Computed values

Formula  Symmetry  Functional  Remark  Result  experiment
tetragonal ZnMnBaP2  P42/mmc, no. 131  DFT (r2SCAN)  -  maximum local magnetic moment 3.77 Bohr magnetons; magnetic polarization J 0.00 T; energy change from FM to the most stable non-FM ordering -279 meV per magnetic atom  -
monoclinic Gd3Si2O6Cl5  C2/m, no. 12  DFT (r2SCAN)  the magnetic order is undecided  maximum local magnetic moment 6.89 Bohr magnetons; magnetic polarization J 0.00 T; energy change from FM to the most stable non-FM ordering -1 meV per magnetic atom  -
trigonal Al2EuSi2  P-3m1, no. 164  DFT (r2SCAN)  the magnetic order is undecided  maximum local magnetic moment 6.76 Bohr magnetons; magnetic polarization J 0.75 T; absolute value of the spin polarization at EF 71 %; energy change from FM to the most stable non-FM ordering 2 meV per magnetic atom  saturation moment per atom 1.4 μB (single crystal, in a saturating field, 2 K, SQUID magnetisation)
HgMn3O6  P2/m  r²SCAN+U  -  maximum local magnetic moment 3.42 Bohr magnetons; magnetic polarization J 0.00 T; absolute value of the spin polarization at EF 0.0 %; energy change from FM to the most stable non-FM ordering -10 meV per magnetic atom  -
cubic V2CuS4  F-43m, no. 216  DFT-PBEsol  -  maximum local magnetic moment 0.32 Bohr magnetons; magnetic polarization J 0.00 T; absolute value of the spin polarization at EF 0.0 %  -
orthorhombic Co2YCaO6  Imm2, no. 44  DFT (r2SCAN)  -  maximum local magnetic moment 0.95 Bohr magnetons; magnetic polarization J 0.12 T; energy change from FM to the most stable non-FM ordering 28 meV per magnetic atom  -
NiAl2SiO6  R3  r²SCAN+U  -  maximum local magnetic moment 1.68 Bohr magnetons; magnetic polarization J 0.00 T; energy change from FM to the most stable non-FM ordering -1 meV per magnetic atom  -
monoclinic Cr2CoSe4  C2/m, no. 12  r²SCAN+rVV10  -  maximum local magnetic moment 2.79 Bohr magnetons; magnetic polarization J 0.00 T; energy change from FM to the most stable non-FM ordering -35 meV per magnetic atom  -
monoclinic MnCoBa2O6  C2/m, no. 12  r²SCAN+U  -  maximum local magnetic moment 2.55 Bohr magnetons; magnetic polarization J 0.00 T; energy change from FM to the most stable non-FM ordering -19 meV per magnetic atom  -
hexagonal CrN  P-6m2, no. 187  DFT (r2SCAN)  -  maximum local magnetic moment 1.79 Bohr magnetons; magnetic polarization J 0.00 T; absolute value of the spin polarization at EF 0.0 %; energy change from FM to the most stable non-FM ordering -77.6 meV per magnetic atom  CrN (orthorhombic antiferromagnetic, Pnma): ordered moment 2.36 μB (for Cr, neutron diffraction)
rhombohedral GaCoMn2  R-3m, no. 166  DFT (r2SCAN)  -  maximum local magnetic moment 3.61 Bohr magnetons; magnetic polarization J 0.00 T; absolute value of the spin polarization at EF 0.0 %; energy change from FM to the most stable non-FM ordering -91.3 meV per magnetic atom  GaCoMn2 (F-43m): net moment 0.512 μB/atom (at 2 K, by magnetometry, on a single crystal)
trigonal GdCl  P-3m1, no. 164  r²SCAN+rVV10  -  maximum local magnetic moment 7.26 Bohr magnetons; magnetic polarization J 0.00 T; absolute value of the spin polarization at EF 0.0 %; energy change from FM to the most stable non-FM ordering 0.0 meV per magnetic atom  -
rhombohedral ZnCo2Fe2  R-3m, no. 166  DFT (r2SCAN)  -  maximum local magnetic moment 2.87 Bohr magnetons; magnetic polarization J 1.77 T; absolute value of the spin polarization at EF 40 %; energy change from FM to the most stable non-FM ordering 161.2 meV per magnetic atom  -
MgCo2Ge  Fm-3m  DFT (r2SCAN)  -  maximum local magnetic moment 0.89 Bohr magnetons; magnetic polarization J 0.00 T; absolute value of the spin polarization at EF 0.0 %; energy change from FM to the most stable non-FM ordering -48.8 meV per magnetic atom  -
triclinic Mo2HgAgF16  P-1, no. 2  r²SCAN+U  -  maximum local magnetic moment 0.54 Bohr magnetons; magnetic polarization J 0.00 T; energy change from FM to the most stable non-FM ordering -1 meV per magnetic atom  -
LiV2O5  Pnma  r²SCAN+U  -  maximum local magnetic moment 0.63 Bohr magnetons; magnetic polarization J 0.00 T; energy change from FM to the most stable non-FM ordering -5 meV per magnetic atom  -
rhombohedral Ti3Li4Cl8  R3m, no. 160  DFT (r2SCAN)  -  maximum local magnetic moment 1.44 Bohr magnetons; magnetic polarization J 0.00 T  -
Mn2Ni2Pt3Au  Pmmm  DFT-PBE  -  maximum local magnetic moment 3.68 Bohr magnetons; magnetic polarization J 0.97 T; absolute value of the spin polarization at EF 25 %; energy change from FM to the most stable non-FM ordering 27 meV per magnetic atom  -
trigonal MoV2Fe2O11  P3, no. 143  r²SCAN+U  -  maximum local magnetic moment 3.99 Bohr magnetons; magnetic polarization J 0.00 T; energy change from FM to the most stable non-FM ordering -9 meV per magnetic atom  -
Fe2CoSi  P-43m  DFT (r2SCAN)  -  maximum local magnetic moment 2.81 Bohr magnetons; magnetic polarization J 1.52 T; absolute value of the spin polarization at EF 4 %; energy change from FM to the most stable non-FM ordering 204 meV per magnetic atom  Fe2CoSi (inverse Heusler Xa (Hg2CuTi type), F-43m): saturation moment per atom 1.248 μB
tetragonal Th3Mn4LaN8  P4/mmm, no. 123  DFT (r2SCAN)  -  maximum local magnetic moment 2.65 Bohr magnetons; magnetic polarization J 0.00 T; absolute value of the spin polarization at EF 0.0 %; energy change from FM to the most stable non-FM ordering -200 meV per magnetic atom  -
rhombohedral MnS2  R-3m, no. 166  DFT (r2SCAN)  the magnetic order is undecided  maximum local magnetic moment 3.02 Bohr magnetons; magnetic polarization J 0.55 T; energy change from FM to the most stable non-FM ordering 0.0 meV per magnetic atom  MnS2 (pyrite, Pa-3): ordered moment 5 μB (for Mn)
K2MoTcO6  Fm-3m  r²SCAN+U  -  maximum local magnetic moment 1.16 Bohr magnetons; magnetic polarization J 0.00 T; absolute value of the spin polarization at EF 0.0 %; energy change from FM to the most stable non-FM ordering -200 meV per magnetic atom  -
monoclinic Ta2Ni5S10  P2/m, no. 10  DFT-PBE  -  maximum local magnetic moment 0.56 Bohr magnetons; magnetic polarization J 0.00 T; absolute value of the spin polarization at EF 0.0 %; energy change from FM to the most stable non-FM ordering -9 meV per magnetic atom  -